Calculated properties

1. TiNb₄C₄ (I4/m), (001) surface, 8.9 Å thick: HSE06 hybrid DFT (remark: doubtful) electronic DOS in a window of about ±0.2 eV centered on the Fermi energy 0.247 states/eV per atom
2. Sc₂Ag₂C (R-3m): MVS electronic DOS in a window of about ±0.2 eV centered on the Fermi energy 0.434 states/eV per atom
3. Y3NiGa3Sn2 (P-62m), (10-10) surface, 6.2 Å film: r2SCAN meta-GGA electronic DOS in a window of about ±0.2 eV centered on the Fermi energy 0.516 states/eV per atom
4. Nb₃W (R-3m), (0001) surface, 3.7 Å thick: HSE06 hybrid DFT electronic DOS in a window of about ±0.2 eV centered on the Fermi energy 0.738 states/eV per atom
5. MnNi5, (10-10) film, about 7 Å thick ({11-20} on the underlying hexagonal axes), with Co for the outermost Ni: DFT (PBEsol) electronic DOS in a window of about ±0.2 eV centered on the Fermi energy 1.203 states/eV per atom, electron spin polarization in an energy window around EF -61.60 %, largest on-site spin moment 2.931 μ_B
6. FePt2Zn (P4/mmm), (110) surface, 7.8 Å film: r2SCAN meta-GGA electronic DOS in a window of about ±0.2 eV centered on the Fermi energy 0.506 states/eV per atom, largest on-site spin moment 3.427 μ_B
7. MgIrZn, film with its surfaces parallel to the (110) planes, roughly 9 Å in thickness, outermost Mg sites occupied by Al: WC electronic DOS in a window of about ±0.2 eV centered on the Fermi energy 0.560 states/eV per atom
8. Zr₃Au₂In (P4/mmm), (101) surface, 12.0 Å thick: r2SCAN+SOC electronic DOS in a window of about ±0.2 eV centered on the Fermi energy 0.954 states/eV per atom
9. Au₄CuGa₂ (Pbam), (110) surface, 10.9 Å thick: r2SCAN meta-GGA electronic DOS in a window of about ±0.2 eV centered on the Fermi energy 0.290 states/eV per atom
10. gamma′-trinickel aluminide: PBEsol+SOC electronic DOS in a window of about ±0.2 eV centered on the Fermi energy 0.920 states/eV per atom, largest on-site spin moment 0.237 μ_B, largest single-atom μ_orb (magnitude) 0.016 μ_B; vs expt.: ordered moment 0.075 μB (cubic Cu3Au type (L1_2), for Ni, magnetisation)
11. Ti2Ir (I4/mmm), (100) surface, 7.6 Å film: r2SCAN meta-GGA electronic DOS in a window of about ±0.2 eV centered on the Fermi energy 0.929 states/eV per atom
12. PdAuSnSb (P3m1), (11-20) surface, 4.2 Å thick: N12 electronic DOS in a window of about ±0.2 eV centered on the Fermi energy 0.491 states/eV per atom
13. SrRh₂Al₂ (P4/nmm), (100) surface, 4.3 Å thick: DFT-LDA electronic DOS in a window of about ±0.2 eV centered on the Fermi energy 0.712 states/eV per atom
14. La₃CoAl₃Si₂, film with its surfaces parallel to the (10-10) planes, thickness: approx. 12 Å, indexing: ordered cell, substitution: Y for outermost La: HSE06 hybrid DFT electronic DOS in a window of about ±0.2 eV centered on the Fermi energy 0.387 states/eV per atom
15. CoAlGe (P4/nmm), (100) surface, 7.8 Å thick: DFT-LDA electronic DOS in a window of about ±0.2 eV centered on the Fermi energy 0.665 states/eV per atom, largest on-site spin moment 0.000 μ_B
16. Sr₂Pd₂In₃ (C2/m), (001) surface, 13.9 Å thick: rMS-RPBEl electronic DOS in a window of about ±0.2 eV centered on the Fermi energy 0.573 states/eV per atom
17. Zr₂TiVC₄ (R3m), (11-20) surface, 6.3 Å thick: r2SCAN meta-GGA electronic DOS in a window of about ±0.2 eV centered on the Fermi energy 0.425 states/eV per atom
18. HfTa4C5 (I4/mmm), (001) surface, 11.2 Å film: GAM electronic DOS in a window of about ±0.2 eV centered on the Fermi energy 0.468 states/eV per atom
19. CrZn4, (110) film, about 13 Å thick ({210} on the underlying cubic axes), with Cu for the outermost Zn: DFT (PBEsol) electronic DOS in a window of about ±0.2 eV centered on the Fermi energy 0.429 states/eV per atom, electron spin polarization in an energy window around EF -17.25 %
20. Mg2YAs2 (P-3m1), (11-20) surface, 10.7 Å film: optB88-vdW electronic DOS in a window of about ±0.2 eV centered on the Fermi energy 0.455 states/eV per atom
21. ScZr2Co (Pnma), (100) surface, 6.2 Å film: HSE06 hybrid DFT electronic DOS in a window of about ±0.2 eV centered on the Fermi energy 0.725 states/eV per atom
22. Au₆AgIn₃ (P2₁/m), (100) surface, 8.2 Å thick: r2SCAN meta-GGA electronic DOS in a window of about ±0.2 eV centered on the Fermi energy 0.295 states/eV per atom
23. VCu₂ (I4/mmm): AM05 electronic DOS in a window of about ±0.2 eV centered on the Fermi energy 0.843 states/eV per atom, average Fermi velocity 4.008 10⁵ m/s
24. Y₂Nb₂C₃ (C2/m): HISS+SOC electronic DOS in a window of about ±0.2 eV centered on the Fermi energy 0.290 states/eV per atom